Simulation summary

Compound	Space group	Case	Functional	Remark	Result	experimental value
orthorhombic MgSn2Sb3	Immm, orthorhombic	-	DFT (r2SCAN)	-	D_calc 6.20 g/cm^3; formation energy with respect to competing phases 112 meV/atom; cohesive energy 2.69 eV per atom; electronic density of states at the Fermi level N(EF) 0.56 per eV per atom	-
cubic AlF3 (aluminum fluoride)	Fd-3m, cubic	temperature: 300	DFT (r2SCAN)	-	r2SCAN-BTE phonon thermal conductivity at room temperature, maximised over all directions 13.98 W m-1 K-1; direction-averaged phonon thermal conductivity of the isotopically pure crystal at room temperature from the Boltzmann transport equation with r2SCAN 13.98 W m-1 K-1; τ_4ph⁻¹/τ_tot⁻¹ for heat-carrying modes (r2SCAN-BTE, T = 300 K) 4.1 %; Λ50 at room temperature (phonon BTE, r2SCAN) 48.3 nm; κL along a at room temperature (BTE, r2SCAN) 13.98 W m-1 K-1; r2SCAN lattice thermal conductivity κL in the b direction at room temperature from the phonon Boltzmann equation 13.98 W m-1 K-1	AlF3 (phase not stated): thermal conductivity = 0.31 W/(m K) (cross-plane, 0.194-0.544 um film on sapphire)
hexagonal CaGa2N2	P63/mmc, hexagonal	-	hybrid DFT (HSE06)	-	valence-band Nv*K* at the HSE06 level 2.4; mh* in the lightest direction (HSE06) 0.16 m_e; HSE06 hole effective mass along the heaviest direction 1.61 m_e; smallest HSE06-calculated vertical energy distance from the hole band to the next band near the VB edge 1.12 eV; assured HSE06 complexity factor for holes 2.4; assured m*_DOS,h (HSE06) 0.72 m_e	-
monoclinic Cs2MnWN4(31-1) slab	Cm, monoclinic	-	DFT (r2SCAN)	-	surface formation energy 0.5 J/m²	-
rhombohedral ZnMo3O7	R3, rhombohedral	-	r²SCANh	without LO-TO splitting	highest phonon wavenumber at q = 0 (without LO–TO splitting) 806 cm-1	-
LiGaSi2As4	I-42m	-	hybrid DFT (HSE06)	-	average volume per atom 21 Å³ per atom	-
rhombohedral InSn2Se4	R-3m, rhombohedral	-	r²SCAN, from the Fermi surface	-	r2SCAN mean plasma frequency ωp 3.11 eV	-
hexagonal ZnV4N3	P-6m2, hexagonal	-	DFT (r2SCAN)	-	D_calc 6.51 g/cm^3; formation energy with respect to competing phases 97 meV/atom; cohesive energy 5.31 eV per atom; electronic density of states at the Fermi level N(EF) 0.28 per eV per atom	-
tetragonal CsLiCu2Se3	P42/mmc, tetragonal	-	DFT (r2SCAN)	-	polarization contrast in reflectance at 555 nm 2 points	-
cubic LiCo4GaO8	F-43m, cubic	temperature: 300	r²SCAN+U	-	lattice thermal conductivity along the most conductive direction at room temperature (BTE, r2SCAN+U) 79.58 W m-1 K-1; κl,avg (300 K, isotopically pure, BTE, r²SCAN+U) 81.01 W m-1 K-1; r2SCAN+U BTE 4ph share of heat-carrying phonon scattering at room temperature 1.8 %; Λ50 (r2SCAN+U phonon BTE, 300 K) 267.6 nm; lattice thermal conductivity along the a axis at room temperature from the Boltzmann transport equation with r2SCAN+U 79.58 W m-1 K-1; r2SCAN+U phonon thermal conductivity in the b direction at room temperature from the Boltzmann transport equation 79.58 W m-1 K-1	-
triclinic V2SiO5	P-1, triclinic	-	r²SCAN+U	-	average volume per atom 10 Å³ per atom	-
rhombohedral PtIrO2	R-3m, rhombohedral	-	DFT (r2SCAN)	-	D_calc 14.04 g/cm^3; formation energy with respect to competing phases 271 meV/atom; cohesive energy 5.06 eV per atom; electronic density of states at the Fermi level N(EF) 0.11 per eV per atom	-
tetragonal TlGaTe2 (thallium gallium telluride)	I4/mcm, tetragonal	-	hybrid DFT (HSE06)	-	computed lowest direct bandgap 1.01 eV	-
monoclinic Cu2V2O7 (copper pyrovanadate)	P21/c, monoclinic	-	r²SCAN+U	-	max. atomic moment 0.72 Bohr magnetons; magnetization 0.00 T; energy advantage of parallel spin alignment over the best alternative arrangement -7 meV per magnetic atom	Cu2V2O7 (Fdd2): ordered moment = 0.93 μB (for Cu, neutron diffraction)
YSc2Al9	P63/mmc	-	DFT (r2SCAN)	-	average volume per atom 18 Å³ per atom	-
CaTa2O6	P-31m	-	hybrid DFT (HSE06)	-	computed energy band gap 5.8 eV	CaTa2O6 (phase not stated): band gap = 4.0 eV
tetragonal PbTiO3	P4mm	-	r²SCAN+rVV10	-	D_calc 7.96 g/cm^3; formation energy with respect to competing phases -40 meV/atom; cohesive energy 5.91 eV per atom	density = 7.9 g/cm³ (single crystal)
rhombohedral Sc2NbMo2C4H	R3m, rhombohedral	-	DFT-PBEsol	-	bulk modulus B 244 GPa	-
tetragonal ErGa6	P4/nbm, tetragonal	-	DFT (r2SCAN)	-	formation energy from the elements -0.3 eV per atom	-
rutile GeO2	P42/mnm	-	a fit to the RPA's screening (on r²SCAN's bands)	-	range-separation parameter 1.52 Å⁻¹	-
rhombohedral MgTi(BO3)2	R-3, rhombohedral	-	MPB, on r²SCAN with the gap of HSE06	-	min. wavelength for anomalous dispersion (negative β2) in a waveguide 693 nm	-
monoclinic GdFe3O6	P21/c, monoclinic	-	DFT (r2SCAN)	-	average volume per atom 11 Å³ per atom	-
monoclinic MgZnGe2As4	Pc, monoclinic	-	r²SCAN+rVV10	-	shear modulus μ 34 GPa; elastic modulus (E) 88 GPa	-
monoclinic Cu2GeO3	C2/m, monoclinic	-	hybrid DFT (HSE06)	-	net magnetic moment μ 0.0 μB per atom	-